{"compound": "BeZnTe2", "space_group": "R3m", "system": "+2.4% biaxial strain in the (0001) plane", "method": "PBEsol on HSE06 bands + SOC", "electron mobility (directional average, 300 K) [cm² V⁻¹ s⁻¹]": 236.4, "mean μ_e in the strained plane at 300 K [cm² V⁻¹ s⁻¹]": 271.7, "out-of-plane component of the electron mobility μ_n under in-plane strain (300 K) [cm² V⁻¹ s⁻¹]": 165.9, "μ_h (300 K, directional average) [cm² V⁻¹ s⁻¹]": 151.1, "μ_h (strain-plane average, 300 K) [cm² V⁻¹ s⁻¹]": 129.1, "hole drift mobility perpendicular to the plane of strain (T = 300 K) [cm² V⁻¹ s⁻¹]": 195.2}
{"compound": "rutile tin dioxide", "measured": "electron mobility 240 cm²/(V s) (single crystal, 295 K, Hall mobility, Hall effect), electron mobility 255 cm²/(V s) (cassiterite, lattice mobility)", "method": "PBEsol on HSE06 bands + SOC", "electron mobility (directional average, 300 K) [cm² V⁻¹ s⁻¹]": 375.6, "300 K electron mobility parallel to the basal plane [cm² V⁻¹ s⁻¹]": 323.8, "μ_e,∥c (300 K) [cm² V⁻¹ s⁻¹]": 479.2}
{"compound": "ordered Ge0.75Si0.25", "space_group": "#115", "system": "at 2 GPa", "measured": "Ge0.75Si0.25 (alloy, Fd-3m): electron mobility 370 cm²/(V s) (2.9e+16 carriers per cm³)", "method": "PBEsol on HSE06 bands + SOC", "remark": "doubtful", "electron mobility (directional average, 300 K) [cm² V⁻¹ s⁻¹]": 482.7, "300 K electron mobility parallel to the basal plane [cm² V⁻¹ s⁻¹]": 424.5, "μ_e,∥c (300 K) [cm² V⁻¹ s⁻¹]": 599.1, "μ_h (300 K, directional average) [cm² V⁻¹ s⁻¹]": 1779, "mobility of holes parallel to the basal plane at T = 300 K [cm² V⁻¹ s⁻¹]": 1762, "hole drift mobility μ_p (∥ c, T = 300 K) [cm² V⁻¹ s⁻¹]": 1815}
{"compound": "GaNH2", "space_group": "P3m1", "method": "PBEsol on HSE06 bands + SOC", "electron mobility (directional average, 300 K) [cm² V⁻¹ s⁻¹]": 230.3, "300 K electron mobility parallel to the basal plane [cm² V⁻¹ s⁻¹]": 269.2, "μ_e,∥c (300 K) [cm² V⁻¹ s⁻¹]": 152.6, "μ_h (300 K, directional average) [cm² V⁻¹ s⁻¹]": 15.75, "hole drift mobility μ_p (∥ c, T = 300 K) [cm² V⁻¹ s⁻¹]": 0.102}
{"compound": "GaAlB2N4", "space_group": "#160", "system": "at 5 GPa", "method": "PBEsol on HSE06 bands + SOC", "electron mobility (directional average, 300 K) [cm² V⁻¹ s⁻¹]": 242.9, "300 K electron mobility parallel to the basal plane [cm² V⁻¹ s⁻¹]": 210.4, "μ_e,∥c (300 K) [cm² V⁻¹ s⁻¹]": 307.9, "μ_h (300 K, directional average) [cm² V⁻¹ s⁻¹]": 30.78, "mobility of holes parallel to the basal plane at T = 300 K [cm² V⁻¹ s⁻¹]": 45.08, "hole drift mobility μ_p (∥ c, T = 300 K) [cm² V⁻¹ s⁻¹]": 2.173}
{"compound": "Ga2AlAs3 (gallium aluminum arsenide)", "space_group": "#119", "method": "PBEsol on HSE06 bands + SOC", "electron mobility (directional average, 300 K) [cm² V⁻¹ s⁻¹]": 4931, "300 K electron mobility parallel to the basal plane [cm² V⁻¹ s⁻¹]": 5043, "μ_e,∥c (300 K) [cm² V⁻¹ s⁻¹]": 4707, "μ_h (300 K, directional average) [cm² V⁻¹ s⁻¹]": 310.6, "mobility of holes parallel to the basal plane at T = 300 K [cm² V⁻¹ s⁻¹]": 310.9, "hole drift mobility μ_p (∥ c, T = 300 K) [cm² V⁻¹ s⁻¹]": 310.1}
{"compound": "AlB3N4", "space_group": "#6", "system": "-1% uniaxial strain along [001]", "method": "PBEsol on HSE06 bands + SOC", "electron mobility (directional average, 300 K) [cm² V⁻¹ s⁻¹]": 89.02, "μ_n (∥ stress, 300 K) [cm² V⁻¹ s⁻¹]": 61.40, "electron mobility μ_e at 300 K averaged over directions normal to the stress axis [cm² V⁻¹ s⁻¹]": 102.8, "μ_h (300 K, directional average) [cm² V⁻¹ s⁻¹]": 36.45, "μ_p (∥ stress, 300 K) [cm² V⁻¹ s⁻¹]": 51.99, "300 K mobility of holes averaged over directions perpendicular to the stress [cm² V⁻¹ s⁻¹]": 28.69}
{"compound": "MgZrN2 (magnesium zirconium nitride)", "space_group": "#166", "system": "-1% biaxial strain in the (0001) plane", "method": "PBEsol on HSE06 bands + SOC", "electron mobility (directional average, 300 K) [cm² V⁻¹ s⁻¹]": 296.4, "mean μ_e in the strained plane at 300 K [cm² V⁻¹ s⁻¹]": 304.1, "out-of-plane component of the electron mobility μ_n under in-plane strain (300 K) [cm² V⁻¹ s⁻¹]": 281.0, "μ_h (300 K, directional average) [cm² V⁻¹ s⁻¹]": 93.95, "μ_h (strain-plane average, 300 K) [cm² V⁻¹ s⁻¹]": 114.2, "hole drift mobility perpendicular to the plane of strain (T = 300 K) [cm² V⁻¹ s⁻¹]": 53.34}
{"compound": "MgGeN2", "space_group": "I-42d", "method": "PBEsol on HSE06 bands + SOC", "electron mobility (directional average, 300 K) [cm² V⁻¹ s⁻¹]": 775.1, "300 K electron mobility parallel to the basal plane [cm² V⁻¹ s⁻¹]": 775.0, "μ_e,∥c (300 K) [cm² V⁻¹ s⁻¹]": 775.4, "μ_h (300 K, directional average) [cm² V⁻¹ s⁻¹]": 56.49, "mobility of holes parallel to the basal plane at T = 300 K [cm² V⁻¹ s⁻¹]": 43.90, "hole drift mobility μ_p (∥ c, T = 300 K) [cm² V⁻¹ s⁻¹]": 81.67}
{"compound": "ordered In0.25Ga0.75N", "space_group": "#115", "system": "+1.5% uniaxial strain along [100]", "method": "PBEsol on HSE06 bands + SOC", "electron mobility (directional average, 300 K) [cm² V⁻¹ s⁻¹]": 1940, "μ_n (∥ stress, 300 K) [cm² V⁻¹ s⁻¹]": 1980, "electron mobility μ_e at 300 K averaged over directions normal to the stress axis [cm² V⁻¹ s⁻¹]": 1920, "μ_h (300 K, directional average) [cm² V⁻¹ s⁻¹]": 83.60, "μ_p (∥ stress, 300 K) [cm² V⁻¹ s⁻¹]": 22.75, "300 K mobility of holes averaged over directions perpendicular to the stress [cm² V⁻¹ s⁻¹]": 114.0}
{"compound": "BeZnGe2N4", "space_group": "#82", "method": "PBEsol on HSE06 bands + SOC", "electron mobility (directional average, 300 K) [cm² V⁻¹ s⁻¹]": 1104, "300 K electron mobility parallel to the basal plane [cm² V⁻¹ s⁻¹]": 1114, "μ_e,∥c (300 K) [cm² V⁻¹ s⁻¹]": 1083, "μ_h (300 K, directional average) [cm² V⁻¹ s⁻¹]": 99.89, "mobility of holes parallel to the basal plane at T = 300 K [cm² V⁻¹ s⁻¹]": 104.2, "hole drift mobility μ_p (∥ c, T = 300 K) [cm² V⁻¹ s⁻¹]": 91.32}
{"compound": "RbAlSi (rubidium aluminum silicide)", "space_group": "#187", "method": "PBEsol on HSE06 bands + SOC", "electron mobility (directional average, 300 K) [cm² V⁻¹ s⁻¹]": 271.7, "300 K electron mobility parallel to the basal plane [cm² V⁻¹ s⁻¹]": 347.4, "μ_e,∥c (300 K) [cm² V⁻¹ s⁻¹]": 120.5, "μ_h (300 K, directional average) [cm² V⁻¹ s⁻¹]": 55.04, "mobility of holes parallel to the basal plane at T = 300 K [cm² V⁻¹ s⁻¹]": 81.43, "hole drift mobility μ_p (∥ c, T = 300 K) [cm² V⁻¹ s⁻¹]": 2.250}